Computed values

NaLaAuP (#216) was studied in DFT (PBEsol), where its mean atomic volume equals 22.3 Å³/atom.

Within hybrid DFT (HSE06), SrPdZn$_{3}$ (#107) is found to have a mean atomic volume of 20.8 Å³/atom.

Within HSE06+D3, ZrSSe (#11) (+1.5% equibiaxial strain in (100)) is found to have a mean atomic volume of 25.3 Å³/atom.

Within TM, B20 cobalt monosilicide is found to have a mean atomic volume of 10.5 Å³/atom.

Cd6SeTe3S2 (C2) was studied in PET-MAD-S 1.6 (machine-learned potential), where its mean atomic volume equals 24.7 Å³/atom.

Pt$_{3}$Sn (#194) was studied in optPBE-vdW, where its mean atomic volume equals 17.0 Å³/atom. When Pt3Sn (Pm-3m) is measured, the volume is 16.00 Å³/atom (diffraction).

Within PET-OMAD-S (machine-learned potential), Pd3Zn (Pm-3m) (-1.5% biaxial strain in the (001) plane) is found to have a mean atomic volume of 14.1 Å³/atom.

Within HISS, Nb$_{3}$Si$_{5}$As (#5) is found to have a mean atomic volume of 14.5 Å³/atom.

Within hybrid DFT (HSE06), Mn$_{2}$CoB$_{2}$ (#65) is found to have a mean atomic volume of 9.7 Å³/atom.

Rb$_{4}$Na$_{2}$PAs (#187) was studied in r2SCAN+SOC, where its mean atomic volume equals 34.9 Å³/atom.

HfRh$_{2}$Ga (#139) was studied in PET-OMat-S (machine-learned potential), where its mean atomic volume equals 15.6 Å³/atom.

Hg$_{3}$MgZn$_{3}$Se$_{7}$ (#1) was studied in PET-OMat-S (machine-learned potential), where its mean atomic volume equals 26.9 Å³/atom.

Within PET-OMAD-S (machine-learned potential), ordered In0.25Ga0.25Al0.5N (R-3m) (at a pressure of 20 GPa) is found to have a mean atomic volume of 8.9 Å³/atom.

Mg$_{2}$SeTe (#122) (at a pressure of 3 GPa) was studied in DFT (PBEsol), where its mean atomic volume equals 27.7 Å³/atom.

Within DFT (r2SCAN), Pd$_{2}$Si$_{3}$ (#194) is found to have a mean atomic volume of 15.7 Å³/atom.

Within DFT (PBEsol), CdMnP (#129) is found to have a mean atomic volume of 14.7 Å³/atom.